{"formula": "Co-Ru compound CoRu", "sg": "P3m1", "xc": "PBE", "magnetic moment per atom [μ_B/atom]": 0.7}
{"formula": "cubic CsO4Cl", "sg": "F-43m", "xc": "PBE", "static dielectric constant": 6}
{"formula": "CuAu-ordered InGaP2", "sg": "P-4m2", "case": "+0.75% uniaxial strain along [110]", "xc": "PET-OMat-S (machine-learned potential)", "remark": "without LO-TO splitting", "highest optical phonon frequency at Γ [cm-1]": 323, "measured": "unstrained InGaP2 (alloy, F-43m): highest zone-centre phonon 372 cm⁻¹ (infrared transmission)"}
{"formula": "ordered InTe0.25Se0.5S0.25", "sg": "P3m1", "case": "ordered, space group P3m1, 12% unlike pairs", "xc": "PBE0", "calculated bandgap energy [eV]": 1.4}
{"formula": "Ta-W-Ag compound TaW3Ag", "sg": "Cm", "case": "+1% [001] uniaxial strain", "xc": "r2SCAN+rVV10", "calculated bandgap energy [eV]": 0.0}
{"formula": "In2BP3", "sg": "P3m1", "xc": "PET-OMAD-S (machine-learned potential)", "atomic volume [Å3/atom]": 21}
{"formula": "ordered Sn0.5Ge0.5Pb6", "sg": "R3m", "xc": "PET-OMat-S (machine-learned potential)", "remark": "without LO-TO splitting", "highest optical phonon frequency at Γ [cm-1]": 151}
{"formula": "HfGeO4", "sg": "Cmmm", "case": "fixed HfSiO4 cell", "xc": "PBE", "calculated bandgap energy [eV]": 2.0}
{"formula": "MgAg2SiS4", "sg": "Pmn21", "xc": "PET-OMat-S (machine-learned potential)", "Voigt–Reuss–Hill shear modulus [GPa]": 18.20, "E_VRH [GPa]": 49.21, "Poisson's ratio νH in the Hill approximation": 0.352, "longitudinal sound velocity vl (polycrystalline) [km s⁻¹]": 4.620, "aggregate shear-wave velocity VS [km s⁻¹]": 2.210, "Debye temperature (elastic) [K]": 263.8}
{"formula": "bcc Fe", "xc": "r2SCAN", "C12 [GPa]": 157.3, "C44 [GPa]": 104.5, "largest local spin magnetic moment μ_spin [μB]": 2.806, "measured": "C12 141 GPa (α, single crystal), C44 114 GPa (single crystal, 300 K), ordered moment 2.2 μB (for Fe, polarized neutron diffraction)"}
{"formula": "TaSbO5", "sg": "I4mm", "xc": "HSE06@PBE", "calculated minimum direct band gap [eV]": 3.823}
{"formula": "Sr2H3I", "sg": "P-3m1", "case": "-2% uniaxial strain along [1-100]", "xc": "r2SCAN", "directionally averaged hole effective mass (harmonic mean) [mₑ]": 0.372}